{"formula": "InCu4Sn", "sg": "F-43m", "xc": "HSE", "calculated band gap [eV]": 0.00}
{"formula": "Cu₂TiSe₃", "sg": "C2/m, No. 12", "xc": "r²SCAN", "remark": "without LO-TO splitting", "highest zone-center phonon frequency [cm-1]": 319}
{"formula": "Al₂BP₃", "sg": "I4̄m2, No. 119", "xc": "r²SCAN", "calculated smallest direct gap [eV]": 1.353}
{"formula": "SrZnO₂", "sg": "Cmcm, No. 63", "case": "on the lattice of BaZnO2", "xc": "HSE", "mean distance to the nearest neighbour [Å]": 2.199, "mean distance from the Sr site to its 6 nearest neighbours [Å]": 2.719}
{"formula": "CdZn₃S₃Se", "sg": "Pmm2, No. 25", "xc": "r2SCAN+D3(BJ)", "mean electron effective mass [m_e]": 0.17}
{"formula": "C₂H₃AgClN", "sg": "P2₁/m, No. 11", "case": "at 3 GPa", "xc": "DD-RSH-CAM", "calculated band gap [eV]": 5.64}
{"formula": "Ta₂WIr", "sg": "Fm3̄m, No. 225", "xc": "GGA-PBEsol", "resistivity times mean free path, ρλ (mean over directions) [10⁻¹⁶ Ω m²]": 9.161, "Poisson's ratio (Hill average)": 0.318, "longitudinal speed of sound in a polycrystal [km/s]": 4.784, "transverse speed of sound in a polycrystal [km/s]": 2.470, "elastic Debye temperature [K]": 325.8}
{"formula": "W₈Al₃C", "sg": "P422, No. 89", "xc": "MS2", "density of states within about 0.4 eV of the Fermi level [states/eV per atom]": 0.620}
{"formula": "orthorhombic tridymite (SiO₂)", "sg": "C222₁, No. 20", "case": "+0.8% uniaxial strain along [100]", "experiment": "SiO2 (C2221): a = 5.034, b = 8.755, c = 8.212 Å (diffraction, on the paper's own axes); unstrained SiO2 (α-tridymite, C2221): density 2.26 g/cm³", "xc": "HSE", "lattice constant a [Å]": 5.070, "lattice constant b [Å]": 8.849, "lattice constant c [Å]": 8.386, "density [g/cm³]": 2.122, "mean distance to the nearest neighbour [Å]": 1.605, "shortest distance from Si to its first shell of neighbours [Å]": 1.602}
{"formula": "KBaAs", "sg": "F4̄3m, No. 216", "xc": "GGA-PBEsol", "birefringence (extraordinary less ordinary index)": 0.000}
{"formula": "Mo₈FeW", "sg": "P1̄, No. 2", "xc": "HSE", "remark": "not the ground state", "net magnetic moment [μB/atom]": 0.33}
{"formula": "IrCo₂GeSi₂", "sg": "P4mm, No. 99", "xc": "GGA-PBEsol", "density of states within about 0.2 eV of the Fermi level [states/eV per atom]": 0.676}